Cs2AgSb (Cmcm) by DFT-PBEsol (remark: doubtful) -> direction-averaged optical dielectric constant 7.187, directionally averaged long-wavelength refractive index 2.681
Y3CuSnS7 (P63), (0001) plane strained biaxially by +3% by r²SCAN+D3(BJ)-ATM -> direction-averaged optical dielectric constant 7.033, directionally averaged long-wavelength refractive index 2.652, optical birefringence (extraordinary minus ordinary) -0.016
Be2CdZnSe4 (R3m) by r²SCAN+D4 -> direction-averaged optical dielectric constant 6.064, directionally averaged long-wavelength refractive index 2.463, optical birefringence (extraordinary minus ordinary) 0.078
Ba2HgS2Br2 (C2/m) by DFT-PBEsol -> direction-averaged optical dielectric constant 3.880, directionally averaged long-wavelength refractive index 1.970
In2Al3Sb5 (I-4m2) by DFT-PBEsol (remark: doubtful) -> direction-averaged optical dielectric constant 15.46, directionally averaged long-wavelength refractive index 3.932
Li2Ba2PAs (P-6m2) by HLE16 -> direction-averaged optical dielectric constant 6.961, directionally averaged long-wavelength refractive index 2.638
Ag2SbAlSe4 (I-4) by DFT-PBEsol (remark: doubtful) -> direction-averaged optical dielectric constant 10.14, directionally averaged long-wavelength refractive index 3.185
A-type Y2O3 (P-3m1) by DFT-r2SCAN -> direction-averaged optical dielectric constant 4.112, directionally averaged long-wavelength refractive index 2.028, optical birefringence (extraordinary minus ordinary) -0.050 [experiment: Y2O3 (Ia-3): electronic permittivity 3.72 (square of refractive index), refractive index 1.87 (at 5000 nm)]
powellite (CaMoO4), (110) plane strained biaxially by +3% by DFT (LDA) -> direction-averaged optical dielectric constant 3.927, directionally averaged long-wavelength refractive index 1.982 [experiment: unstrained CaMoO4 (powellite, I41/a): refractive index 1.97 (at 589 nm, anisotropic crystal)]
MgBeSn2P4 (I-4) by DFT-PBEsol (remark: doubtful) -> direction-averaged optical dielectric constant 10.75, directionally averaged long-wavelength refractive index 3.279
KTlTeSe4 (Cm) by DFT-r2SCAN (remark: doubtful) -> direction-averaged optical dielectric constant 9.625, directionally averaged long-wavelength refractive index 3.102
BaSnO3 (R-3) by DFT-r2SCAN -> direction-averaged optical dielectric constant 3.753, directionally averaged long-wavelength refractive index 1.937, optical birefringence (extraordinary minus ordinary) -0.065 [experiment: BaSnO3 (cubic perovskite, Pm-3m): electronic permittivity 4.3 (single crystal, 300 K, spectroscopic ellipsometry), refractive index 1.94 (single crystal, at 1000 nm)]
K2CaCl4 (C2/m), (010) plane strained biaxially by -1% by EV93 -> direction-averaged optical dielectric constant 2.447, directionally averaged long-wavelength refractive index 1.564
MgK2ZnH4F2 (I4/mmm) by r²SCAN+D4 -> direction-averaged optical dielectric constant 3.064, directionally averaged long-wavelength refractive index 1.750
KTiF5 (Immm) by r²SCAN+D3(BJ)-ATM -> direction-averaged optical dielectric constant 2.034, directionally averaged long-wavelength refractive index 1.426
Cu2AlBSe4 (I-4) by AK13 -> direction-averaged optical dielectric constant 7.175, directionally averaged long-wavelength refractive index 2.679